Formula, Space group, Case, Theory, Remark, Result, lab value
NbN, P-62m, -, PBEsol, -, density of states within about 0.2 eV of the Fermi energy 0.143 states/eV per atom, -
Fe₂N, "P-31m, #162", -, PBEsol, -, density of states within about 0.2 eV of the Fermi energy 1.029 states/eV per atom; spin polarization near the Fermi level -52.20 %; largest atomic spin magnetic moment 1.422 μB, "Fe2N (Pbcn): ordered moment = 0.06 μB (for Fe, average moment per Fe)"
NbReSe2Te2, P3m1, -, PBE+D3(BJ), -, density of states within about 0.2 eV of the Fermi energy 0.786 states/eV per atom; spin polarization near the Fermi level 4.06 %, -
B2 NiGa, Pm-3m, -1% biaxial strain in the (110) plane, vdW-DF2, -, density of states within about 0.2 eV of the Fermi energy 0.535 states/eV per atom; mean Fermi speed 6.021 10⁵ m/s; strain energy per atom 1.683 meV per atom; mean in-plane normal stress in the tension-positive convention -1.759 GPa, -
CoRh₂, "Fm-3m, #225", -, optB88-vdW, -, density of states within about 0.2 eV of the Fermi energy 1.920 states/eV per atom; mean Fermi speed 2.069 10⁵ m/s; spin polarization near the Fermi level -1.97 %; largest atomic spin magnetic moment 1.746 μB, -
ordered Ge₂.₅Si₀.₅C, "R3m, #160", -, PBE, -, density of states within about 0.2 eV of the Fermi energy 0.077 states/eV per atom, -
La₂FeAlO₆, "P4/mmm, #123", at 12 GPa, TPSS, -, density of states within about 0.2 eV of the Fermi energy 0.279 states/eV per atom; spin polarization near the Fermi level -59.74 %, -
TiNbC₂, "P4/mmm, #123", -, PBE, -, density of states within about 0.2 eV of the Fermi energy 0.326 states/eV per atom; mean Fermi speed 6.331 10⁵ m/s; Voigt–Reuss–Hill shear modulus 208.4 GPa; VRH Young's modulus 500.2 GPa; elastic stiffness coefficient c11 544.9 GPa; elastic stiffness coefficient c12 174.8 GPa, -
Ni2InSb, Pmn21, +1.8% shear strain between [001] and [010], PBEsol, "doubtful: the k-mesh, or the interpolation on it, may be too coarse", density of states within about 0.2 eV of the Fermi energy 0.381 states/eV per atom, -
PbHgTe₂, "R-3m, #166", -, vdW-DF-cx, -, density of states within about 0.2 eV of the Fermi energy 0.303 states/eV per atom; mean Fermi speed 6.052 10⁵ m/s; Voigt–Reuss–Hill shear modulus 14.78 GPa; VRH Young's modulus 40.35 GPa; elastic stiffness coefficient c11 68.64 GPa; elastic stiffness coefficient c12 40.38 GPa, -
YB₆, "Pm-3m, #221", "+2.25% biaxial strain in the (111) plane, other dimensions held", r²SCAN, -, density of states within about 0.2 eV of the Fermi energy 0.122 states/eV per atom; strain energy per atom 11.05 meV per atom; mean in-plane normal stress in the tension-positive convention 7.954 GPa, -
Co, Fm-3m, -, LDA, -, density of states within about 0.2 eV of the Fermi energy 1.110 states/eV per atom; mean Fermi speed 3.822 10⁵ m/s; spin polarization near the Fermi level -70.77 %; largest atomic spin magnetic moment 1.598 μB, "Co (cubic close-packed (fcc), nanocrystalline, Fm-3m): ordered moment = 1.8 μB (film, 21.6 nm, for Co, 300 K, SQUID magnetometry)"